Simulation summary

formula & space group & system & observed & functional & atomic volume [Å3/atom] \\
\hline
NbVCN & R3m & - & - & PBEsol & 10 \\
AlBAs₂ & P4̄m2 & +2% biaxial strain parallel to (001) & - & PBE+D3(BJ) & 19 \\
HfWTiC & P6̄m2 & - & - & PBEsol & 15 \\
zinc(II) oxide & - & -2.4% biaxial strain parallel to (0001) & unstrained ZnO (P63mc): volume = 11.90 Å³/atom (298 K, diffraction) & PBE & 12 \\
perovskite-type Rh₃YB & Pm3̄m & - & volume = 14.44 Å³/atom (diffraction) & LDA & 14 \\
HgNa₂O₂ & I4/mmm & - & volume = 15.49 Å³/atom (diffraction) & r2SCAN & 15 \\
NbTiCN & P4/mmm & - & - & AM05 & 10 \\
niobium metal & - & at a pressure of 3 GPa & Nb (Im-3m) at ambient pressure: volume = 17.98 Å³/atom (diffraction) & PBE & 18 \\
Zr₂TiN₃ & I4/mmm & - & - & r2SCAN & 11 \\
germanium & - & at a pressure of 3 GPa & Ge (Fd-3m) at ambient pressure: volume = 22.63 Å³/atom (diffraction) & PBEsol & 22 \\
cubic BaCl2 & Fm-3m & - & volume = 32.95 Å³/atom (diffraction) & LDA & 30 \\
Ti₂CSn MAX phase & - & under uniaxial strain of -1% in the [0001] direction & - & PBEsol & 14 \\